DFT (PBEsol) gives Al₃NP₂ in P6₃mc, hexagonal (at 2.5 gigapascals) a lowest zone-center optical phonon frequency (negative if imaginary) of 53.54 1/cm.
SCAN predicts that GeSi₇ in P4̄m2, tetragonal (biaxial ε∥ = +4.5%, (001) plane) (remark: doubtful: the gap is so narrow that the bands may be crossed or inverted) has a calculated Eg (direct) of 0.250 eV.
rVV10 gives PdGeSe₄ in P2/m, monoclinic a near-Fermi-level density of states (DOS, window half-width ≈ 0.2 eV) of 0.322 states/eV per atom.
DFT (PBEsol) gives Nb₂Mn₃Sn intermetallic in R3̄m, rhombohedral an elastic stiffness c13 of 132.7 GPa, an elastic stiffness c33 of 350.6 GPa, an elastic stiffness c44 of 91.85 GPa, a largest local spin magnetic moment μ_spin of 1.194 μ_B, a Poisson's ratio (Voigt–Reuss–Hill average) of 0.318 and a vL (polycrystal) of 6.021 km/s.
r2SCAN+D3(BJ) gives hexagonal gallium monosulfide (+3% strain applied along the [112̄0] axis) an average volume per atom of 22 Å³ per atom. Measurements on unstrained GaS (P63/mmc) find a volume of 21.57 Å³/atom (diffraction).
DFT-LDA gives Zr2NbIr2 in Immm (remark: doubtful: it includes the strain energy of another functional's geometry) a ΔEf of -0.6 eV per atom.
HSE06@PBE gives calcite-type gallium orthoborate in R3̄c, rhombohedral (-1.6% strain applied along the [0001] axis) a calculated energy band gap of 6.1 eV.
WC predicts that the cadmium zinc sulfide CdZnS₂ in P3m1, trigonal has an energy relative to the P63mc phase of 1.00 meV per atom.
rVV10 predicts that Hf2NbTe2 in I4/mmm has a cell parameter a of 3.683 Å, a unit-cell parameter c of 18.32 Å, a density ρ of 9.420 g cm⁻³ and an average nearest-neighbor distance ⟨dNN⟩ of 2.987 Å.
DD-RSH-CAM predicts that wurtzite ZnO in P63mc has a calculated energy band gap of 3.4 eV. Measurements on it find a band gap of 3.2 eV (wurtzite).
HSE06 hybrid DFT gives GaAl₃N₃P in Amm2, orthorhombic (-1.5% strain applied along the [010] axis) a calculated energy band gap of 0.5 eV.
r2SCAN+D3(BJ)-ATM predicts that SrAlSiO₄F in C2/c, monoclinic has a mean clamped-ion dielectric constant of 2.795 and an orientationally averaged refractive index in the long-wavelength limit of 1.672.
HSE06 hybrid DFT predicts that Ta₂CO in P4/mmm, tetragonal (constrained to the Zr₂CO lattice) has a calculated energy band gap of 0.0 eV.
HSE06 hybrid DFT gives TaNO in I4₁md, tetragonal a calculated energy band gap of 2.6 eV. When TaNO (P21/c) is measured, the band gap is 2.4 eV (powder, diffuse reflectance).
DFT (PBEsol) gives the sodium lithium arsenide NaLi₂As in Fm3̄m, cubic a ΔEf of -0.6 eV per atom.
DFT (PBEsol) predicts that PbCd5Te3S3 in P1 has a Te–neighbour distance averaged over the 4 closest atoms of 2.865 Å.
PET-OMAD-S+D3(BJ) (machine-learned potential) gives the beryllium zinc cadmium telluride BeZn₂CdTe₄ in P4̄2m, tetragonal a lowest zone-center optical phonon frequency (negative if imaginary) of 46.95 1/cm.
HSE06 hybrid DFT predicts that the beryllium cadmium telluride Be₃CdTe₄ in P4̄3m, cubic has a density ρ of 5.318 g cm⁻³, an average nearest-neighbor distance ⟨dNN⟩ of 2.518 Å, a cell parameter a of 5.876 Å and a mean Cd-site bond distance (CN = 4) of 2.735 Å.
SCAN+rVV10 gives AuPd₃ intermetallic in Pmm2, orthorhombic a near-Fermi-level density of states (DOS, window half-width ≈ 0.2 eV) of 1.625 states/eV per atom and a mean Fermi velocity ⟨vF⟩ of 2.235 10⁵ m/s.
HSE12s+SOC gives the chromium molybdenum silicide CrMo₂Si in Ama2, orthorhombic a calculated energy band gap of 0.0 eV.
vdW-DF2 predicts that ZnPb₃S₂Se₂ in Pmm2, orthorhombic has a ΔEf of -0.6 eV per atom.
r2SCAN meta-GGA predicts that Zr2AlC in P63/mmc (on the lattice of Ti2AlC) has an average nearest-neighbor distance ⟨dNN⟩ of 2.329 Å and a mean Zr-site bond distance (CN = 3) of 2.177 Å.
AM05 gives Au4In7Sb in P-43m an average volume per atom of 24 Å³ per atom.
WC predicts that cubic perovskite BaNbO₃ (at 15 gigapascals) has a near-Fermi-level density of states (DOS, window half-width ≈ 0.2 eV) of 0.218 states/eV per atom.
r2SCAN meta-GGA predicts that the magnesium cadmium zinc selenide Mg₂CdZnSe₄ in Amm2, orthorhombic has a lowest zone-center optical phonon frequency (negative if imaginary) of 39.91 1/cm, a mean clamped-ion dielectric constant of 5.222 and an orientationally averaged refractive index in the long-wavelength limit of 2.285.
DFT-LDA predicts that tin monotelluride (SnTe) in Cmc2₁, orthorhombic has a near-Fermi-level density of states (DOS, window half-width ≈ 0.2 eV) of 0.052 states/eV per atom.
DFT (PBEsol) predicts that the cesium barium tin telluride Cs₂BaSn₂Te₄ in C2/m, monoclinic has a lowest zone-center optical phonon frequency (negative if imaginary) of 35.09 1/cm.
r2SCAN+SOC predicts that the hafnium tantalum niobium carbide HfTa₂NbC₄ in Pmm2, orthorhombic has a ΔEf of -0.8 eV per atom.
r2SCAN meta-GGA gives Ca₂SiSe₂S₂ in Cc, monoclinic an average volume per atom of 25 Å³ per atom.
HSE06 hybrid DFT gives ScLa₂Ga₃ intermetallic in P4/mmm, tetragonal a lowest zone-center optical phonon frequency (negative if imaginary) of 71.42 1/cm.
PET-OMAD-S (machine-learned potential) gives TaNbSi2P2 in P4mm (remark: without LO-TO splitting) a highest-frequency Γ mode without LO–TO splitting of 463 1/cm.
r2SCAN meta-GGA predicts that the hafnium germanide Hf₂Ge in I4/mcm, tetragonal (biaxial ε∥ = -1%, (001) plane) has a cell parameter a of 6.541 Å, a unit-cell parameter c of 5.304 Å, a density ρ of 12.57 g cm⁻³, an average nearest-neighbor distance ⟨dNN⟩ of 2.755 Å, a smallest first-neighbour distance of hafnium of 2.806 Å and a largest Hf–ligand distance in the first coordination shell of 3.498 Å. In the lab, unstrained Hf2Ge (I4/mcm) shows a = 6.596, c = 5.291 Å (polycrystal, X-ray powder diffraction).